DFT results

In the lab, Cu3Sn (Cmcm) shows a volume of 14.29 Å³/atom (293 K, diffraction). When gamma-Cu3Sn is calculated with PET-MAD-S 1.6 (machine-learned potential), the volume is 14.1 Å³ per atom.
When Zn4S3O (Cm) is calculated with PBE+D3(BJ), the hole mass (harmonic mean over directions) is 0.394 m_e.
We ran SevenNet-l3i5+D3(BJ) (machine-learned potential) on MgI2 (R-3m) and found that its lowest optical phonon at the zone centre (negative if imaginary) is 58.21 cm⁻¹.
We ran Stillinger-Weber (force field) on HgZnS2 (P3m1) (-1.6% uniaxial strain along [0001]) and found that its energy relative to the unstrained cell is 1.665 meV/atom and its uniaxial stress, positive in tension is -1.508 GPa.
We ran WC on CoCu (P-6m2) (uniaxially strained by -1% along [11-20]) and found that its density of states within about 0.2 eV of the Fermi level is 1.018 states/eV per atom, its mean Fermi velocity is 3.109 10⁵ m/s, its spin polarisation near the Fermi level is -65.17 % and its largest spin moment on one atom is 1.573 μB.
Experimentally, Si (diamond-type) has a band gap of 1.1 eV (indirect). When Si (Cmcm) is calculated with optB88-vdW, the theoretical band gap is 0.00 eV.
When MoCoSi (F-43m) (-3% biaxial strain in the (001) plane, other dimensions held) is calculated with DFT-PBEsol, the density of states within about 0.2 eV of the Fermi level is 1.357 states/eV per atom, the mean Fermi velocity is 1.995 10⁵ m/s, the spin polarisation near the Fermi level is 12.94 %, the largest spin moment on one atom is 0.151 μB, the energy relative to the unstrained cell is 43.82 meV/atom and the mean in-plane stress, positive in tension is -17.85 GPa.
We ran DFT-r2SCAN on PbSrTi2O6 (P4/mmm) and found that its formation energy is -3.03 eV per atom.
We ran PW91 on Ga4N2PAs (P3m1) (+2.25% uniaxial strain along [0001], other dimensions held) and found that its density of states within about 0.2 eV of the Fermi level is 0.087 states/eV per atom.
When Ru3Rh (Pm-3m) is calculated with DFT-PBEsol, the lowest optical phonon at the zone centre (negative if imaginary) is 128.8 cm⁻¹.
As measured, ZrSiO4 (amorphous) has a band gap of 6.0 eV. We ran DFT-HSE06 on ZrSiO4 (P2) and found that its theoretical band gap is 6.28 eV.
When In5P3Bi2 (I-4m2) is calculated with DFT-PBEsol, the lowest optical phonon at the zone centre (negative if imaginary) is 21.13 cm⁻¹.